Calculated properties

sanmartinite (zinc tungstate), +0.5% biaxial strain in the (001) plane by HSE06@PBE -> calculated smallest direct gap 4.700 eV
GeSiN2O (P21) by DFT (r2SCAN) -> m_e* 0.42 m_0
Al4NAs3 (Pmm2) by DFT (PBEsol) -> D_calc 3.794 g/cm^3, average nearest-neighbor distance 2.185 Å, lattice constant a 3.769 Å, lattice parameter b 7.699 Å, c 5.230 Å, mean distance between the nitrogen site and the 4 closest atoms 2.010 Å
bismuth monoselenide (Fm-3m), at 2 GPa by PET-OMat-S (machine-learned potential) -> atomic volume 28.5 Å³ per atom; vs experimental value: BiSe (Fm-3m) at ambient pressure: volume 26.87 Å³/atom (diffraction)
NiAs-type molybdenum mononitride (P63/mmc) by DFT (LDA) -> DOS within ~0.2 eV of E_F 0.769 states/eV per atom
Fe2Co3Ni3 (P4mm) by EAM (force field) -> atomic volume 11.2 Å³ per atom
Ba2TiSnO6 (P4/mmm), -1.2% uniaxial strain along [001] by SevenNet-0 (machine-learned potential) -> strain-induced change in total energy 1.387 meV atom⁻¹, uniaxial tensile stress (negative in compression) -2.697 GPa
Ge2STe (Pm), -1.6% biaxial strain in the (001) plane by DFT (PBEsol) -> calculated band gap E_g 0.00 eV
In2TeS (R-3m), at 1.5 GPa by DFT (PBE) -> DOS within ~0.2 eV of E_F 0.500 states/eV per atom, average Fermi velocity 7.149 10⁵ m/s
hexagonal zinc telluride (P63mc), +1.5% biaxial strain in the (0001) plane by bond-order (force field) -> atomic volume 27.9 Å³ per atom; vs experimental value: unstrained ZnTe (P63mc): volume 27.59 Å³/atom (diffraction)
Na4ZrCO6 (C2) by DFT (PBE) (remark: doubtful) -> harmonic average of the effective mass of holes over crystal directions 3.760 m_0
Fe3Sn (P63/mmc), spins ferromagnetic by DFT (PBEsol) -> magnetization M 1.64 Bohr magnetons per atom; vs experimental value: Fe3Sn (P63/mmc): saturation moment per atom 1.7 μB (single crystal, 2 K, SQUID magnetometry)
Al5P4As (Imm2), -2% uniaxial strain along [100] by PET-MAD-S 1.6 (machine-learned potential) -> strain-induced change in total energy 3.297 meV atom⁻¹, uniaxial tensile stress (negative in compression) -2.545 GPa
Ge3SSe5 (P3m1), on the lattice of Sn3SSe5 by rev-vdW-DF2 -> DOS within ~0.2 eV of E_F 0.452 states/eV per atom
rutile magnesium fluoride by MACE-MPA-0 (machine-learned potential) -> atomic volume 11.4 Å³ per atom; vs experimental value: volume 10.87 Å³/atom (diffraction)
Hf5C2N3 (C2/m), -1.5% biaxial strain in the (001) plane by DFT (PBE) -> DOS within ~0.2 eV of E_F 0.226 states/eV per atom, half-trace of the in-plane stress tensor (compression negative) -9.197 GPa
wurtzite ZnSe (P63mc), +0.5% uniaxial strain along [0001] by DFT (PBEsol) -> strain-induced change in total energy 0.125 meV atom⁻¹, uniaxial tensile stress (negative in compression) 0.418 GPa
γ-indium monoselenide by DFT (LDA) (remark: without LO-TO splitting) -> highest-frequency Γ mode without LO–TO splitting 230 cm^-1; vs experimental value: highest zone-centre phonon 227 cm⁻¹ (gamma (layered), Raman)
ScInAl2O6 (P-3m1), +2% uniaxial strain along [11-20] by SevenNet-0 (machine-learned potential) -> strain-induced change in total energy 2.439 meV atom⁻¹, uniaxial tensile stress (negative in compression) 3.551 GPa
titanium aluminide (P-6m2) by MEAM (force field) (remark: without LO-TO splitting) -> highest-frequency Γ mode without LO–TO splitting 434 cm^-1
SrAgAs (P63/mmc), -2.4% uniaxial strain along [1-100] by MACE-MPA-0 (machine-learned potential) -> atomic volume 25.3 Å³ per atom; vs experimental value: unstrained SrAgAs (P63/mmc): volume 24.55 Å³/atom (diffraction)
RbV3P5O19 (P1) by PBE+U -> maximum local spin moment 1.030 Bohr magnetons
D022 TiAl3 (I4/mmm), +3% biaxial strain in the (001) plane by DFT (PBEsol) -> DOS within ~0.2 eV of E_F 0.532 states/eV per atom, average Fermi velocity 3.972 10⁵ m/s, half-trace of the in-plane stress tensor (compression negative) 7.081 GPa
tantalum(V) nitride (Imm2), -1.5% biaxial strain in the (001) plane by DFT (LDA) -> atomic volume 10.9 Å³ per atom; vs experimental value: unstrained Ta3N5 (Cmcm): volume 12.82 Å³/atom (diffraction)
In2Ga2AlN5 (Imm2) by DFT (LDA) -> harmonic average of the effective mass of holes over crystal directions 0.277 m_0
Si (C2/m), +1.6% biaxial strain in the (001) plane, other dimensions held by DFT (PBEsol) -> strain-induced change in total energy 6.189 meV atom⁻¹, half-trace of the in-plane stress tensor (compression negative) 2.893 GPa
Cs2AuInBr6 (P4/mmm) by SevenNet-l3i5 (machine-learned potential) -> formation enthalpy -1.15 eV/atom
Ga2SeS (P-6m2) by HSE06@PBE -> calculated band gap E_g 1.80 eV
ZrPCl (P3m1) by PET-OMat-S+D3(BJ) (machine-learned potential) -> atomic volume 22.7 Å³ per atom
platinum by WC -> atomic volume 15.2 Å³ per atom; vs experimental value: volume 15.08 Å³/atom (diffraction)
titanium orthosilicate (C2) by DFT (PBEsol) -> shortest bond length from Ti to its first coordination sphere 1.798 Å, maximum first-shell Ti–neighbour separation r_max 1.803 Å
KFeZr2O6 (Amm2) by DFT (PBEsol) (remark: not the ground state) -> maximum local spin moment 3.503 Bohr magnetons